DFT results

- KScTi<sub>2</sub>O<sub>6</sub> (space group No. 225): DFT (r2SCAN) volume 11.3 Å³/atom
- ordered Hf<sub>0.5</sub>Zr<sub>0.5</sub>S<sub>2</sub>, two-dimensional (2D) nanosheet, +2.4% uniaxial strain along a shortest lattice vector, other dimensions held: DFT (PBEsol) mean distance to the nearest neighbour 2.534 Å, height between the outermost atoms 2.858 Å, shortest distance from Hf to its first shell of neighbours 2.522 Å, longest distance from Hf to its first shell of neighbours 2.545 Å
- Hg4SSeTe2 (space group P3m1): Stillinger-Weber (force field) shear modulus (Hill average) 16.26 GPa, Young's modulus (Hill average) 43.91 GPa, elastic constant C11 70.09 GPa, elastic constant C12 38.84 GPa, elastic constant C13 35.86 GPa, elastic constant C33 77.35 GPa
- CsRbZrF<sub>6</sub> (space group No. 164), +0.75% uniaxial strain along [1-100]: HSE06@PBE calculated band gap 9.52 eV
- CdHgSe2 (space group P-4m2), -0.5% biaxial strain in the (001) plane: Stillinger-Weber (force field) energy relative to the unstrained cell 0.338 meV/atom, mean in-plane stress, positive in tension -0.396 GPa
- ZnGeO<sub>3</sub> (space group No. 15): PBE+D3(BJ) mean electron mass 0.29 m_e
- rock-salt ZrN (space group Fm-3m), -1% uniaxial strain along [110]: PW91 volume 12.2 Å³/atom; vs experiment: unstrained ZrN (Fm-3m): volume = 11.99 Å³/atom (diffraction)
- K<sub>2</sub>Na<sub>3</sub>Ag<sub>3</sub>Se<sub>4</sub> (space group No. 8): HSE06@PBE calculated smallest direct gap 1.793 eV
- NaLiFe<sub>2</sub>Bi<sub>2</sub> (space group No. 99): MACE-MPA-0 (machine-learned potential) (remark: without LO-TO splitting) top optical phonon 430 cm-1
- ScIn3C3 (space group P-6m2): DFT (PBEsol) volume 17.5 Å³/atom
- Fe<sub>2</sub>Co<sub>3</sub>PtNi<sub>2</sub> (space group No. 47): PET-OMat-S (machine-learned potential) volume 11.7 Å³/atom
- TiMo<sub>2</sub>Co<sub>2</sub>Si<sub>3</sub> (space group No. 63), at 4 GPa: DFT (PBE) lattice constant a 3.492 Å, lattice constant b 9.890 Å, lattice constant c 12.10 Å, density 7.028 g/cm³, mean distance to the nearest neighbour 2.335 Å, shortest distance from Mo to its first shell of neighbours 2.542 Å
- ordered CuCl<sub>0.5</sub>I<sub>0.5</sub> (space group No. 99): PBE+D3(BJ) lattice constant a 3.915 Å, lattice constant c 5.643 Å, density 5.559 g/cm³, mean distance to the nearest neighbour 2.466 Å
- FeAl (space group No. 221): LAK (remark: doubtful) volume 13.3 Å³/atom; vs experiment: volume = 12.32 Å³/atom (diffraction)
- BaCaTi<sub>2</sub>O<sub>6</sub> (space group No. 123), +1.5% biaxial strain in the (110) plane: DFT (PBE) mean electron mass 0.60 m_e
- NbNi<sub>4</sub>Sn (space group No. 216): DFT (PBEsol) density of states within about 0.2 eV of the Fermi level 0.835 states/eV per atom, spin polarisation near the Fermi level -19.71 %, largest spin moment on one atom 0.194 μB
- Fe2CoNi (space group P2/m): PET-OMat-S (machine-learned potential) (remark: without LO-TO splitting) top optical phonon 291 cm-1
- GaTe, sheet: DFT (PBE) ionization energy 4.95 eV
- CaAl<sub>2</sub>HfO<sub>6</sub> (space group No. 123), on the lattice of SrAl2HfO6: HSE06@PBE calculated smallest direct gap 4.710 eV
- SrAgAs (space group P63/mmc): DFT (r2SCAN) volume 24.9 Å³/atom; vs experiment: volume = 24.55 Å³/atom (diffraction)
- NiCoAl (space group F-43m), -0.75% biaxial strain in the (001) plane: DFT (PBE) density of states within about 0.2 eV of the Fermi level 1.542 states/eV per atom, mean Fermi velocity 1.779 10⁵ m/s, spin polarisation near the Fermi level -66.93 %, largest spin moment on one atom 0.884 μB, energy relative to the unstrained cell 0.718 meV/atom, mean in-plane stress, positive in tension -0.917 GPa
- Ga<sub>4</sub>Te<sub>2</sub>SeS (space group No. 156): DFT (LDA) lowest optical phonon at the zone centre (negative if imaginary) 11.67 cm⁻¹
- HfMn (space group No. 187): DFT (PBE) (remark: not the ground state; without LO-TO splitting) top optical phonon 176 cm-1
- ordered W<sub>0.5</sub>Mo<sub>0.5</sub>O<sub>2</sub> (space group No. 187), -1% uniaxial strain along [1-100]: PBE+D3(BJ) energy relative to the unstrained cell 1.668 meV/atom, uniaxial stress, positive in tension -4.557 GPa
- CrSi (space group No. 221): AM05 energy of formation -0.18 eV/atom; vs experiment: CrSi (P213): formation enthalpy = -15 kcal/mol (298 K)
- SnBi (space group Fm-3m): DFT (r2SCAN) density 8.645 g/cm³, mean distance to the nearest neighbour 3.157 Å, lattice constant a 6.314 Å, mean distance from the Bi site to its 6 nearest neighbours 3.157 Å
- Lu5Ni2Sb (space group I4/mcm): DFT (PBE) energy of formation -0.56 eV/atom
- LaS (space group No. 225), on the lattice of LaSe: DFT (PBEsol) density of states within about 0.2 eV of the Fermi level 0.636 states/eV per atom, mean Fermi velocity 6.382 10⁵ m/s, shear modulus (Hill average) 34.63 GPa, Young's modulus (Hill average) 85.34 GPa, elastic constant C11 128.7 GPa, elastic constant C12 15.30 GPa
- Sr4Fe3F14 (space group P-62m): PBE+U volume 14.5 Å³/atom
- TiSnS<sub>4</sub> (space group No. 164), +2.4% biaxial strain in the (0001) plane: MACE-MPA-0+D3(BJ) (machine-learned potential) energy relative to the unstrained cell 11.83 meV/atom, mean in-plane stress, positive in tension 3.733 GPa
- rock-salt HfC (space group Fm-3m): AM05 (remark: without LO-TO splitting) top optical phonon 455 cm-1
- SrMg<sub>2</sub>Bi<sub>2</sub> (space group No. 164): DFT (LDA) volume 30.6 Å³/atom